Simulation summary

r2SCAN0 predicts that CsO₃P (P2₁2₁2₁, no. 19) has a theoretical band gap E_g of 8.33 eV. r2SCAN+U gives CdMn₂O₆U (P1̄, no. 2) a theoretical band gap E_g of 0.87 eV. r2SCAN+rVV10 predicts that AuInO₅Pb (Ccce, no. 68) has a theoretical band gap E_g of 0.00 eV. r2SCAN+rVV10 gives SSb₂Se₂ (P3̄m1, no. 164) a theoretical band gap E_g of 0.20 eV. In the lab, SSb2Se2 (alloy, Pnma) shows a band gap of 1.25 eV (nanostructure, optical absorption). HSE06 gives Pd₂S₃ (Pmmn, no. 59) a theoretical band gap E_g of 1.07 eV. r2SCAN gives Cu₂NiZr (Pmc2₁, no. 26) a theoretical band gap E_g of 0.00 eV. r2SCAN predicts that F₆KNaTi (F4̄3m, no. 216) has a theoretical band gap E_g of 5.48 eV. HSE06 predicts that Hf₂O₅Zn (Cmcm, no. 63) has a theoretical band gap E_g of 5.73 eV. r2SCAN+U predicts that NiO₄Sr₂ (I4/mmm, no. 139) has a theoretical band gap E_g of 0.00 eV. r2SCAN predicts that C₃LiN₈NaTi₃ (Cm, no. 8) has a theoretical band gap E_g of 0.00 eV. r2SCAN+rVV10 predicts that F₂RuS (P2₁/c, no. 14) has a theoretical band gap E_g of 0.00 eV. r2SCAN gives B₂Fe₂IrMn (I4₁md, no. 109) a theoretical band gap E_g of 0.00 eV. HSE06 gives K2TiAs2 (Ibam) a theoretical band gap E_g of 0.93 eV. r2SCAN+rVV10 predicts that CuMoS₆Te₂ (P2, no. 3) has a theoretical band gap E_g of 0.00 eV. r2SCAN gives Mn4Ni (I4/m) a theoretical band gap E_g of 0.00 eV. HSE06 gives BaBr₄Cs₂ (I4̄2d, no. 122) a theoretical band gap E_g of 5.39 eV. HSE06 predicts that Al₁₁As₇Te₆ (F4̄3m, no. 216) has a theoretical band gap E_g of 1.93 eV. DD-r2SCANH predicts that CaCo₂O₄ (P4₁22, no. 91) has a theoretical band gap E_g of 3.89 eV. HSE06 gives AlAsMgTe (P3m1, no. 156) a theoretical band gap E_g of 1.01 eV. HSE06 gives AuInRb₄Sn₃ (Cc, no. 9) a theoretical band gap E_g of 0.84 eV. HSE06 gives AlF₇Se (Cc, no. 9) a theoretical band gap E_g of 7.26 eV. HSE06 with spin-orbit coupling gives AlBa₄CuSb₄ (I222, no. 23) a theoretical band gap E_g of 0.62 eV. r2SCAN gives B₁₂Fe₅N₁₂S₃Se₂ (P1, no. 1) a theoretical band gap E_g of 0.25 eV. r2SCAN+U predicts that CuO₃Si (Pnma, no. 62) has a theoretical band gap E_g of 2.27 eV. As measured, CuO3Si (dehydrated dioptase, R-3) has a band gap of 3.52 eV (powder, 300 K, UV-VIS reflectance). r2SCAN+rVV10 gives Ag₂O₂Te (P3̄m1, no. 164) a theoretical band gap E_g of 0.34 eV. HSE06 predicts that F₆O₁₁P₄Zr₂ (C2/m, no. 12) has a theoretical band gap E_g of 6.16 eV. r2SCAN gives CrGa₅ (P1̄, no. 2) a theoretical band gap E_g of 0.00 eV. r2SCAN+rVV10 gives Cd₄Se₃Te (Cm, no. 8) a theoretical band gap E_g of 0.80 eV. r2SCAN+rVV10 predicts that CuHfSnO5 (P21) has a theoretical band gap E_g of 1.01 eV. HSE06 predicts that ZrO2 (Pa-3) has a theoretical band gap E_g of 4.90 eV. Experiment gives ZrO2 (phase not stated) a band gap of 5.8 eV (gate oxide). r2SCAN predicts that O₆S₂Sr₄ (P1, no. 1) has a theoretical band gap E_g of 2.95 eV. r2SCAN+U predicts that MnMo₂O₄ (Fd3̄m, no. 227) has a theoretical band gap E_g of 2.64 eV.